{"formula": "monoclinic PtRhRu2", "sg": "P2/m", "xc": "optB86b-vdW", "volume [Å³ per atom]": 14.0}
{"formula": "reidite (zirconium(IV) silicate)", "case": "at 5 GPa", "observed": "ZrSiO4 (I41/a) at ambient pressure: volume = 10.09 Å³/atom (diffraction)", "xc": "GGA-PBEsol", "volume [Å³ per atom]": 9.6}
{"formula": "SrO", "sg": "P63/mmc", "observed": "SrO (Fm-3m): volume = 14.99 Å³/atom (diffraction)", "xc": "GGA-PBEsol", "volume [Å³ per atom]": 16.6}
{"formula": "cubic Au4In7Sb", "sg": "P-43m", "xc": "r²SCAN", "volume [Å³ per atom]": 24.1}
{"formula": "monoclinic Cl2Fr2I3Na3", "sg": "Cm", "xc": "GGA-PBEsol", "volume [Å³ per atom]": 37.6}
{"formula": "monoclinic NaO3 (sodium ozonide)", "sg": "P21", "observed": "NaO3 (Imm2): volume = 13.33 Å³/atom (diffraction)", "xc": "HISS", "remark": "doubtful: it relaxed to a cell whose proportions differ from the given one's by over 8%", "volume [Å³ per atom]": 13.3}
{"formula": "orthorhombic PbO (plumbous oxide)", "sg": "Imm2", "case": "biaxial ε_∥ = +1.6%, (001) plane", "observed": "unstrained PbO (P4/nmm): volume = 19.65 Å³/atom (30 K, diffraction)", "xc": "r²SCAN", "volume [Å³ per atom]": 20.1}
{"formula": "monoclinic Cd4SSe3", "sg": "Pm", "case": "biaxial ε_∥ = -1.6%, (001) plane", "xc": "revTPSS", "volume [Å³ per atom]": 27.9}
{"formula": "D022 vanadium trialuminide", "case": "biaxial ε_∥ = +0.5%, (110) plane", "xc": "r²SCAN", "volume [Å³ per atom]": 14.6}
{"formula": "hexagonal Al3Ir2NiTi3", "sg": "P-62m", "case": "biaxial ε_∥ = +1.5%, (0001) plane", "xc": "GGA-PBEsol", "volume [Å³ per atom]": 14.7}
{"formula": "monoclinic hafnium dioxide", "sg": "P21/c", "case": "at 2 GPa", "observed": "HfO2 (P21/c) at ambient pressure: volume = 11.53 Å³/atom (diffraction)", "xc": "PET-OMAD-S (machine-learned potential)", "volume [Å³ per atom]": 11.2}
{"formula": "rhombohedral TlPF6 (thallous hexafluorophosphate)", "sg": "R-3m", "case": "biaxial ε_∥ = +0.8%, (0001) plane", "observed": "unstrained TlPF6 (Pa-3): volume = 15.64 Å³/atom (diffraction)", "xc": "optB88-vdW", "volume [Å³ per atom]": 15.1}
{"formula": "hexagonal CSi3", "sg": "P-6m2", "case": "biaxial ε_∥ = +2.25%, (0001) plane", "xc": "GFN1-xTB (tight binding)", "volume [Å³ per atom]": 16.9}
{"formula": "In2GaAlSb3As", "sg": "P1", "case": "-1% biaxial strain in the (001) plane", "xc": "PBEsol0", "volume [Å³ per atom]": 28.9}
{"formula": "trigonal Al2BP3", "sg": "P3m1", "xc": "r²SCAN", "volume [Å³ per atom]": 17.6}
{"formula": "RuSn", "sg": "Pm-3m", "xc": "rev-vdW-DF2", "volume [Å³ per atom]": 17.4}
{"formula": "hexagonal AuSbSr", "sg": "P63/mmc", "observed": "volume = 27.40 Å³/atom (diffraction)", "xc": "optB88-vdW", "volume [Å³ per atom]": 28.4}
{"formula": "tetragonal CoSiTa4", "sg": "I422", "case": "-0.8% uniaxial strain parallel to [110]", "xc": "HSE03+SOC", "volume [Å³ per atom]": 15.6}
{"formula": "orthorhombic Al2BGaSb4", "sg": "Amm2", "xc": "GGA-PBEsol", "volume [Å³ per atom]": 26.1}
{"formula": "monoclinic Al4GeO8", "sg": "C2/m", "case": "-1% uniaxial strain parallel to [100]", "xc": "r²SCAN", "volume [Å³ per atom]": 9.8}
{"formula": "tetragonal BPtRh2Sc", "sg": "P4/mmm", "xc": "GGA-PBEsol", "volume [Å³ per atom]": 13.8}
{"formula": "cubic Ag3O4Sb", "sg": "P-43n", "case": "-2% uniaxial strain parallel to [110]", "xc": "HSE12", "volume [Å³ per atom]": 15.7}
{"formula": "rhombohedral Al2In3N4Sb", "sg": "R3m", "xc": "HSE06", "volume [Å³ per atom]": 16.4}
{"formula": "monoclinic BaLa2Si4SrZn4", "sg": "C2/m", "xc": "HSE06", "volume [Å³ per atom]": 24.1}